When RuO3 adsorbed on Ru(0001) is calculated with optB88-vdW//rev-vdW-DF2 (remark: the same calculation in rev-vdW-DF2 missed its lab check), the surface binding energy of the adsorbate, E_b (negative if bound) is -4.88 eV and the formation energy relative to Ru(s), H2O(g) and H2(g) is 0.88 eV.
When a C atom (bonded to 3 H and C; one of 2 alike) of intact adsorbed acetylacetone (enol) on bare Si(100), with buckled dimers (p(2×2)) (coverage 0.85 per nm²) is calculated with HSE06 ΔSCF on r2SCAN+rVV10 geometries (remark: at best metastable, as a reacted form is lower), the C 1s core-level binding energy (CLBE, from the surface's pre-adsorption vacuum level, aligned to one measured peak) is 289.70 eV.
We ran ωB97X-D3(BJ) on the gas-phase abstraction Al(CH3CH(CH3)O)(CH3)2 + CH3 → Al(CH3CH(CH3)O)(CH2)(CH3) + CH4 and found that its first product's Hirshfeld charge on aluminum is 0.58 e, its r(C–H) for the bond formed in the second product is 1.10 Å, its Mayer's bond order for the new carbon-hydrogen bond in the second-listed product is 1.00 and its charge on the carbon centre in the second product by Hirshfeld partitioning is -0.17 e.
We ran DFT-PBEsol on Li2CdPb in Fm-3m and found that its a is 6.736 Å. In experiments on Li2CdPb (Fm-3m), a = 6.69 Å (diffraction).
We ran DFT-r2SCAN on In(Al) in Al3Sc in Pm-3m (remark: not checked against measurements) and found that its E_sol(In), μ_In = E_bulk(In), μ_Al = E_bulk(Al) is 0.41 eV.
When the gas-phase dissociation Ir(hfac)(cod) → Ir(hfac) + cod (cod: 1,5-cyclooctadiene, hfac: hexafluoroacetylacetonato) is calculated with PBE0-D3(BJ)//ωB97X-D3(BJ) (remark: not checked against measurements), the BDE at 0 K is 5.24 eV.
We ran PBEsol + Landauer transport on the O-doped Σ3 (111)[1-10] coherent twin grain boundary of fcc Al (interstitial, 2.89 solute atoms per nm²) (remark: the same calculation in r2SCAN missed its lab check on pure metals' clean boundaries; the solute hardly binds there; the solute's site lies off the boundary plane; may not be converged) and found that its added area-specific resistance vs. the undoped boundary is 0.126 fΩ m², its specific resistance is 0.258 fΩ m², its mean electron reflectivity is 27.5 % and its G/A (Landauer) is 1.068 ×10¹⁵ S/m².
We ran r2SCAN on PBEsol geometries on randomly distributed N vacancies in TaN in Fm-3m (2.9 per 100 lattice sites, or 6% of the N sites) (remark: the perfect host distorts too) and found that its rough proportion of the projected density of states (PDOS) at the Fermi energy due to tantalum is 88 % and its rough proportion of the projected density of states (PDOS) at the Fermi energy due to nitrogen is 12 %.
When dissociative electron attachment to gas-phase HfCl(OH)2 yielding Hf(OH)2⁻ + Cl is calculated with B2GP-PLYP-D3(BJ)//ωB97X-D3(BJ) (remark: not checked against measurements), the E_th (thermochemical, 0 K) is 4.98 eV.
When the etch step HF(g) → F (on 1 Zn) + H (on 1 O) (HF splitting its H-F bond, starting over Zn and O) on pristine wurtzite ZnO(10-10) (1.34 nm² cell) is calculated with r2SCAN+rVV10 (remark: not checked against measurements), the reaction energy ΔE_r (product relative to isolated reactants) is -1.55 eV.
We ran DFT-r2SCAN on an O atom (bonded to 1 In, 1 Ga and 1 Zn; 3.19 Å from the defect) at interstitial H (charge -1; as H on metal; nearest metals In at 1.8 Å, Zn at 2.0 Å, Zn at 2.5 Å, Ga at 3.2 Å and Zn at 3.2 Å) in amorphous InGaZnO4 (cooled at 270 K/ps) (remark: not checked against measurements; a learned potential made the glass; usually not the lowest form at this charge; includes a lasting rearrangement of the glass; without the cell's charged background, about 0.2 eV higher per unit of positive charge; with the core hole its sign may differ) and found that its O 1s BE shift (initial state only) vs. mean O BE of the defect-free film is -0.66 eV and its initial-state contribution to the O 1s binding energy shift, referenced to the same atom with no defect present is -0.10 eV.
We ran DFT (LDA) on Sr-doped tetragonal (P42/nmc) ZrO2 with Sr on 6.25% of cation sites and compensating vacancies on 3.12% of O sites (stress-free, one quasi-random Zr30Sr2O62 cell) (remark: the same calculation in r2SCAN+rVV10 missed its lab check; functionals disagree widely) and found that its average low-frequency dielectric constant at constant strain is 38.2, its smallest principal static relative permittivity, strain-clamped is 24.6, its ε_2^S (static, ε_1^S ≤ ε_2^S ≤ ε_3^S, principal values) is 40.6 and its largest principal static ε_r at constant strain is 49.3.
We ran rev-vdW-DF2 on the reaction Al(CH3CH(CH2)CH3)2(CH3)* → Al(CH3CH(CH2)CH3)2* + CH3* on Al-terminated Al3Ta(110) (remark: this method missed its lab check; a bond is so stretched that an adsorbate may be little more than its pieces) and found that its forward activation barrier from the adsorbed reactant is 0.51 eV.
When gaseous RhFCl (name: chlorofluororhodium) is calculated with ωB97X-D3(BJ), the zero-point energy E_ZP is 0.078 eV.
We ran DFT-r2SCAN on B(Hf) in HfZrO4 in P-1 (an ordered alloy) and found that its number of unpaired electrons in the +3 charge state is 0.0, its number of unpaired electrons in the 0 charge state is 1 and its number of unpaired electrons in the -1 charge state is 0.0.
When an O atom (bonded to 1 Ti at 1.78 Å and 1 Zr at 2.04 Å with an angle of 149°; 2.0 Å from the defect's centre; 2.0 Å into the monoclinic ZrO2(010) from the electrode's outer plane) at a Ti vacancy (in the electrode's outer plane) in a stack of metal-insulator-metal stack of monoclinic (010) ZrO2 with (001) TiN electrodes and an additional oxygen dose of 5.5 × 10¹⁴ atoms/cm² is calculated with LAK ΔSCF on r2SCAN geometries (remark: atoms' shifts narrowly missed their lab check; one small model of the interface; includes a wider rearrangement of the stack; atoms move off their sites), the O 1s chemical shift relative to the same atom in the absence of the defect is 0.42 eV.